Calculations on TiW₂Mn₂ (R-3m, no. 166) with r²SCAN yield an E_form of 0.16 eV atom⁻¹.
Calculations on PaNiAg₄ (Cmcm, no. 63) with r²SCAN (remark: the magnetic order is undecided) yield a maximum local magnetic moment of 0.68 μ_B, a saturation magnetization of 0.03 T, a magnitude of the spin polarisation of the Fermi-level density of states of 5 % and a magnetic energy difference ΔE = E_other − EFM (lowest-energy other order) of 0.0 meV per magnetic atom.
With r²SCAN, we obtain for CaSi2O5 (Pbam) an E_form of -3.04 eV atom⁻¹. When CaSi2O5 (P-1) is measured, the formation enthalpy is -2483 kJ/mol, or -3.217 eV per atom (by high-temperature oxide melt calorimetry).
Calculations on chromium nitride (P-6m2, no. 187) with r²SCAN yield an E_form of -0.53 eV atom⁻¹. In the lab, CrN (Fm-3m) shows a formation enthalpy of -0.646 eV/atom (298 K).
Calculations on Cd2OTe (I-42d) with r²SCAN yield a cell volume per atom of 23.8 Å³ per atom.
Calculations on CaLaSc₂Ta₄O₁₂ (Pmmm, no. 47) with r2SCANh yield a theoretical VBM–CBM gap of 0.94 eV.
Calculations on ScTi3Mn8 (Cm) with r²SCAN yield a shear modulus G of 78 GPa and a Young's modulus of 173 GPa.
With r²SCAN, we obtain for Li₂MoTe₃ (Pma2, no. 28) a theoretical VBM–CBM gap of 0.00 eV.
Calculations on TiNbSn₂ (P2/m, no. 10) with r²SCAN (remark: the magnetic order is undecided) yield a magnetization M of 0.00 μB per atom.
With HSE06, we obtain for Li₄Tc₂ON₄ (Pmma, no. 51) a theoretical VBM–CBM gap of 1.05 eV.
Calculations on MnCo₃Ge (R3m, no. 160) with r²SCAN yield a crystal density of 8.58 g/cm3, an energy relative to competing phases of 89 meV atom⁻¹, a cohesive energy of 4.39 eV atom⁻¹ and a DOS at EF of 0.37 per eV per atom.
With r2SCAN+rVV10, we obtain for Mn₃Se₂S (R-3m, no. 166) a magnetization M of 0.00 μB per atom.
Calculations on La₃NiO₄ (P4/mmm, no. 123) with r²SCAN yield a crystal density of 5.63 g/cm3 and a cohesive energy of 6.26 eV atom⁻¹.
Calculations on MgW₃O₈ (P2/m, no. 10) with r2SCAN+U (remark: the magnetic order is undecided) yield a magnetization M of 0.33 μB per atom.
Calculations on Ca₃AsP (Pnma, no. 62) with diffusion Monte Carlo on cohesion (with LDA's fixed nodes, against r2SCAN) yield a ΔE_coh (DMC − DFT) of -0.25 eV atom⁻¹.
With HSE06+D3, we obtain for Cu₃Sn₂O₅ (P1, no. 1) a theoretical VBM–CBM gap of 1.62 eV.
Calculations on In₂SbTe₂ (C2/m, no. 12) with r2SCAN+rVV10 yield a magnetization M of 0.00 μB per atom.
With r²SCAN, we obtain for LiMnAs (P4/nmm, no. 129) a shear modulus G of 31 GPa and a Young's modulus of 76 GPa.
Calculations on CrSnSeO₄ (P1, no. 1) with r2SCAN+U+rVV10 yield an E_form of -1.71 eV atom⁻¹.
Calculations on Mn₃Ni (P6₃/mmc, no. 194) with r²SCAN yield an energy gain ΔE of the spin-spiral (SS) state vs. the lowest collinear state of 0.0 meV per magnetic atom, an angle away from parallel or antiparallel alignment for the spiral's nearest rotating spins of 0.00 degrees and a twist rate of the spin spiral of 0 ° per nm.
With r²SCAN, we obtain for Co5Ge3 (C2/c) a magnetization M of 0.00 μB per atom.
With r²SCAN, we obtain for Ti₄C (Pmn2₁, no. 31) an E_form of -0.41 eV atom⁻¹.
With r2SCANh, we obtain for hematite (ferric oxide) a maximum local magnetic moment of 3.86 μ_B, a saturation magnetization of 0.00 T and a magnetic energy difference ΔE = E_other − EFM (lowest-energy other order) of -284 meV per magnetic atom. Experimentally, it has an ordered moment of 5 μB (α, corundum, for Fe) and a saturation magnetisation of 0.00276 T (hematite (α), weak moment from spin canting).
With the RPA on formation and cohesion (on r2SCAN's orbitals), we obtain for lithium titanium phosphate (R-3c, no. 167) (remark: from hcp Ti) a ΔEf^RPA of -2.69 eV atom⁻¹.